{"compound": "BaCa2MgO", "space_group": "P4/mmm", "system": "on the lattice of BaSr2MgO", "method": "DFT (LDA)", "electronic DOS in a window of about ±0.2 eV centered on the Fermi energy [states/eV per atom]": 0.637}
{"compound": "L12 Fe3Ge", "method": "DFT-HSE06", "electronic DOS in a window of about ±0.2 eV centered on the Fermi energy [states/eV per atom]": 0.319, "spin polarisation near the Fermi level [%]": -19.85, "highest spin magnetic moment among all atomic sites [Bohr magnetons]": 3.015, "expt.": "ordered moment 2.2 μB (for Fe, by magnetisation measurements)"}
{"compound": "AgAu2Mg3", "space_group": "P4/mmm, no. 123", "method": "LDA (VWN)", "electronic DOS in a window of about ±0.2 eV centered on the Fermi energy [states/eV per atom]": 0.293}
{"compound": "In2NbRh4Ta3", "space_group": "Amm2, no. 38", "system": "biaxial ε∥ = -0.8%, (010) plane", "method": "WC", "electronic DOS in a window of about ±0.2 eV centered on the Fermi energy [states/eV per atom]": 0.778}